Simulation summary

According to PBE, ordered MgSn₀.₅Si₀.₅N₂ in #82 has an electron band mass of 0.25 m₀.
According to PBE, the neutral point defect Va(As) in ordered LiFeP₀.₅As₀.₅ in #99 (24-atom host supercell, chemical potentials taken from the elemental phases) (remark: doubtful: it includes the strain energy of another functional's geometry) has a ΔE_f of 2.81 eV.
According to PBE, the (010) surface of PdNiGeSi in Pmn21 (11.5 Å film) has an average DOS within approximately ±0.2 eV of the Fermi level of 0.538 states/eV per atom.
At the PBE+D3(BJ) level, the neutral point defect Va(Mo) (site 1 of 2) in ordered W₀.₅Mo₀.₅S₀.₂₅Se₁.₇₅ in #8 (24-atom simulation cell) shows an average outward displacement of the defect's nearest neighbors of -0.013 Å and a maximum change in position of a host atom of 0.500 Å.
According to PBEsol, a two-dimensional (2D) nanosheet of molybdenum disulfide has an ionization energy of 5.97 eV.
According to PBE+D3(BJ), a two-dimensional (2D) nanosheet of 3R-MoSSe (4L) (remark: doubtful) has a work function φ of 5.72 eV.
According to AM05, the neutral point defect Hᵢ in copper (27-atom host supercell, chemical potentials taken from the elemental phases) (remark: doubtful: it includes the strain energy of another functional's geometry) has a ΔE_f of 0.38 eV.
At the PET-OMat-S (machine-learned potential) level, NiCdSb₄ in #14 shows a ΔE_f of -0.01 eV atom⁻¹.
According to HSE06, tungsten trioxide in #63 has a calculated largest gap near E_F of 2.795 eV and a calculated energy gap between occupied and unoccupied states of 2.795 eV. In experiments on WO3 (phase not stated), the band gap is 2.6 eV (direct).
According to PBEsol, the neutral point defect Va(Zr) (next to 12 Zr) in ordered Hf₀.₂₅Zr₀.₇₅ in #187 (36-atom simulation cell) has an average DOS within approximately ±0.4 eV of the Fermi level of 1.048 states/eV per atom.
At the r2SCAN level, the neutral point defect Va(O) (site 1 of 2) in ordered Mg₀.₅Zn₀.₅O in #65 (32-atom simulation cell) shows a calculated largest gap near E_F of 2.386 eV and a calculated energy gap between occupied and unoccupied states of 2.386 eV. As measured, Mg0.5Zn0.5O (alloy, P63mc) has a band gap of 4.5 eV (film).
According to PBEsol, HfMoO5 in Pmn21 has a lattice parameter a of 3.829 Å, a lattice constant b of 3.931 Å, a c of 13.15 Å, a density of 5.947 g/cm^3, a mean NN distance of 1.878 Å and a minimum atomic pair distance r_min of 1.725 Å.
According to PBE, the neutral point defect Va(Te) (site 4 of 5) in GST in #8 (36-atom simulation cell) has an average outward displacement of the defect's nearest neighbors of 0.147 Å and a maximum change in position of a host atom of 0.210 Å.
At the PET-OMat-S (machine-learned potential) level, CsHfBr₃ in #194 shows a C44 of 8.36 GPa, an ω_max(Γ) of the simulation cell of 174.4 cm⁻¹, a VRH Poisson's ratio of 0.254, an aggregate compressional wave velocity V_P of 2.252 km/s, a transverse acoustic velocity v_T in polycrystalline form of 1.293 km/s and an elastic-constant Debye temperature T_D of 131.1 K.
At the SevenNet-0 (machine-learned potential) level, the (010) facet of ordered TaAs₀.₅P₀.₅ in #44 (d_slab = 5.1 Å) shows a specific surface energy of 1.88 J m-2.
At the PBE0@PBE level, carbon in #227 shows a calculated direct gap E_g,dir of 7.589 eV. Experimentally, C (Fd-3m) has a smallest direct gap of 7.3 eV (diamond, 298 K).
At the PBE0@PBE level, a two-dimensional (2D) nanosheet of Janus SnSSe in #156 (3L) shows a calculated direct gap E_g,dir of 2.391 eV.
According to PET-OMat-S (machine-learned potential), the neutral point defect Va(W) in ordered Mo₀.₅W₀.₅Se₂ in #187 (24-atom host supercell, chemical potentials taken from the elemental phases) (remark: doubtful: it includes the strain energy of another functional's geometry) has a ΔE_f of 4.23 eV.
At the vdW-DF-cx level, the (110) facet of B2 BeNi (d_slab = 11.0 Å) shows an average DOS within approximately ±0.2 eV of the Fermi level of 0.407 states/eV per atom.
At the PBE level, Ta₂MoN₃ in #155 shows an average DOS within approximately ±0.4 eV of the Fermi level of 0.348 states/eV per atom.
According to revPBE+D3(BJ), the neutral point defect Va(Si) in SiGe₂N₄ in #11 (28-atom host supercell, chemical potentials taken from the elemental phases) (remark: doubtful: it includes the strain energy of another functional's geometry) has a ΔE_f of 11.47 eV.
According to PET-OMat-S (machine-learned potential), the point defect P(Ge) (site 2 of 3) in ordered Sn₀.₅Ge₀.₅ in #156 (1/12 substitution) has an energy of substitution of 0.36 eV.
According to PBE, the point defect Pb(Ga) in ScIn₂GaO₆ in #146 (1/4 substitution) has a lattice parameter a of 5.452 Å, a c of 14.57 Å, an average bond length at the dopant site (6 nearest neighbors) of 2.324 Å and a per-atom volume change ΔV/V_0 of 3.481 %.
At the PBE level, a film, in (101̄0) orientation, of Pt₂Al₃ (ca. 11 Å thick) shows a work function φ of 4.70 eV.
According to EAM (force field), Ag₃Al₄ in #12 (remark: doubtful: it relaxed to a cell whose proportions differ from the given one's by over 8%) has a K_0 of 104 GPa.
At the PBE level, the (11-20) surface of CdZn3O4 in P3m1 (6.7 Å film) shows an electron affinity χ of 4.82 eV.
According to PBE, the (100) facet of Ga₃As₂Sb in #119 (d_slab = 8.2 Å) has an electron affinity χ of 3.95 eV.
At the r2SCAN level, the neutral point defect Va(P) in aluminum phosphide in #205 (32-atom simulation cell) shows a total spin moment per cell of 0.999 μ_B and a maximum site-projected spin moment of 0.058 μ_B.
At the PBEsol level, the neutral point defect Pt(S) in a sheet of PtSSe (36-atom host supercell, chemical potentials taken from the elemental phases) shows a ΔE_f of 2.27 eV.
At the AM05 level, iron(III) sulfide in #167 shows an average DOS within approximately ±0.4 eV of the Fermi level of 0.769 states/eV per atom.
At the PBEsol level, ordered Al₀.₇₅In₀.₂₅Sb in #215 (remark: doubtful) shows a static dielectric constant κ of 14.9.
At the r2SCAN level, the (100) facet of NbW₂CN₂ in #5 (d_slab = 12.1 Å) shows a work function φ of 3.57 eV.